{"compound": "NbCo2Al", "space_group": "Fm-3m", "system": "on the lattice of NbIr2Al", "expt.": "unstrained NbCo2Al (L2_1, Fm-3m): saturation moment per atom 0.338 μB", "method": "r2SCAN", "magnetic moment [μB per atom]": 0.5}
{"compound": "LiOsBr6", "space_group": "R-3m, rhombohedral", "system": "at p = 1 GPa", "method": "HSE06", "magnetic moment [μB per atom]": 0.4}
{"compound": "MnBPb", "space_group": "P21/m", "system": "spins up-up-down-down", "method": "PBEsol", "magnetic moment [μB per atom]": 0.0}
{"compound": "RbReF6", "space_group": "R-3", "system": "on the lattice of CsReF6", "method": "PBEsol", "magnetic moment [μB per atom]": 0.2}
{"compound": "Sr2CuF8", "space_group": "C2/m, monoclinic", "system": "lattice fixed to that of Ca2CuF8", "method": "HSE06", "magnetic moment [μB per atom]": 0.1}
{"compound": "SrFe2Se6", "space_group": "P-31m, trigonal", "method": "PBEsol", "magnetic moment [μB per atom]": 0.2}
{"compound": "YMn3Ga9", "space_group": "C2/m, monoclinic", "method": "HSE06", "magnetic moment [μB per atom]": 0.7}
{"compound": "Fe3TlCd2", "space_group": "P4/mmm, tetragonal", "method": "PBEsol", "magnetic moment [μB per atom]": 1.3}
{"compound": "Pd2Pt3Ni2", "space_group": "I4mm, tetragonal", "method": "HISS", "magnetic moment [μB per atom]": 0.6}
{"compound": "Fe4CoNi15", "space_group": "P4/mmm", "system": "-3% uniaxial strain along [110]", "method": "HSE06", "magnetic moment [μB per atom]": 1.4}
{"compound": "V2MnSn5Si", "space_group": "C2, monoclinic", "system": "(001) in-plane biaxial strain of +3.6%", "method": "r2SCAN", "magnetic moment [μB per atom]": 0.7}
{"compound": "RhNi2Pt2", "space_group": "C2/m, monoclinic", "method": "r2SCAN", "magnetic moment [μB per atom]": 0.7}
{"compound": "Fe3CoPdNi", "space_group": "P3m1, trigonal", "method": "r2SCAN", "magnetic moment [μB per atom]": 1.9}
{"compound": "L21 MnCo2Si", "expt.": "saturation moment per atom 1.268 μB (L2_1 full Heusler, 4 K, neutron diffraction)", "method": "MS-PBEl", "magnetic moment [μB per atom]": 1.2}
{"compound": "Ba3NiNb2O9", "space_group": "P-3m1", "system": "-1.5% uniaxial strain along [11-20]", "expt.": "unstrained Ba3NiNb2O9 (P-3m1): saturation moment per atom 0.1467 μB (polycrystal, in a saturating field, 1.4 K, high-field DC magnetization)", "method": "HSE06", "magnetic moment [μB per atom]": 0.1}
{"compound": "NiSbO2", "space_group": "C2221, orthorhombic", "system": "spins antiparallel between neighbouring (100) planes", "method": "PBEsol", "magnetic moment [μB per atom]": 0.0}
{"compound": "Ru3Co5", "space_group": "Pmm2, orthorhombic", "method": "BEEF-vdW", "magnetic moment [μB per atom]": 0.7}
{"compound": "L12 ErPt3", "method": "HSE06", "magnetic moment [μB per atom]": 0.8}
{"compound": "Sc3Mn2Pd", "space_group": "P4/mmm, tetragonal", "system": "lattice fixed to that of Ti3Mn2Pd", "method": "PBEsol", "magnetic moment [μB per atom]": 0.4}
{"compound": "ErCr2Ga2", "space_group": "I4/mmm, tetragonal", "method": "PBEsol", "magnetic moment [μB per atom]": 0.5}
{"compound": "MnTe2", "space_group": "R-3m, rhombohedral", "system": "(0001) in-plane biaxial strain of -2.4%", "method": "rev-vdW-DF2", "magnetic moment [μB per atom]": 0.9}
{"compound": "Cr4N3", "space_group": "I4/mmm", "method": "r2SCAN", "magnetic moment [μB per atom]": 1.7}
{"compound": "FeCo2Ga3", "space_group": "P4/mmm, tetragonal", "system": "(001) in-plane biaxial strain of +1%", "method": "PBEsol", "magnetic moment [μB per atom]": 0.0}
{"compound": "CeIrAl4Sn2", "space_group": "P4/mmm", "method": "HSE12s", "magnetic moment [μB per atom]": 0.1}